DFT (PBEsol) gives Sr₂PdGa₃ [Pmm2] (remark: doubtful: it relaxed to a cell whose proportions differ from the given one's by over 8%) a volume of 24 Å³ per atom.

HSE06 hybrid DFT gives Co₄CuAgAl₂ [Cmmm] (+4.5% equibiaxial strain in (001)) (remark: doubtful: the run may have ended in a false, metastable or unconverged electronic or spin state) a volume of 14 Å³ per atom.

SOGGA gives ordered Si₀.₅Sn₀.₅ [Pmm2] a volume of 27 Å³ per atom.

DFT (PBEsol) predicts that YGeTe [P4/nmm] has a volume of 24 Å³ per atom.

SevenNet-0+D3(BJ) (machine-learned potential) predicts that CuAgS₂C₂O₆F₆ [R3] has a volume of 13 Å³ per atom.

EAM (force field) gives Co₇Cu [Fm3̄m] a volume of 11 Å³ per atom.

PET-OMat-S (machine-learned potential) gives SiO₂ [P1] a volume of 18 Å³ per atom. In experiments on SiO2 (P1), the volume is 14.74 Å³/atom (diffraction).

DFT (PBEsol) predicts that Y4SeS5 [P-1] has a volume of 26 Å³ per atom.

HSE06 hybrid DFT predicts that Hf3TiRh4P4 [P-43m] has a volume of 17 Å³ per atom.

r2SCAN meta-GGA predicts that In2Al3N5 [R-3m] has a volume of 10 Å³ per atom.

HSE06 hybrid DFT predicts that Pb₂SiS₄ [P2₁/m] has a volume of 25 Å³ per atom. In the lab, Pb2SiS4 (P21/c) shows a volume of 24.43 Å³/atom (diffraction).

PET-OMAD-S+D3(BJ) (machine-learned potential) predicts that BrI [Cmcm] has a volume of 32 Å³ per atom.

r2SCAN meta-GGA predicts that GaAlAs2 [P21/m] has a volume of 23 Å³ per atom.

r2SCAN+D3(BJ) gives ZrTi3N2 [Imma] (at 2 GPa) a volume of 13 Å³ per atom.

MS1 predicts that Ca₂TeO [P4/mmm] has a volume of 25 Å³ per atom.

DFT-LDA gives ordered Mg₀.₂₅Hg₀.₇₅Te [P4̄3m] a volume of 33 Å³ per atom.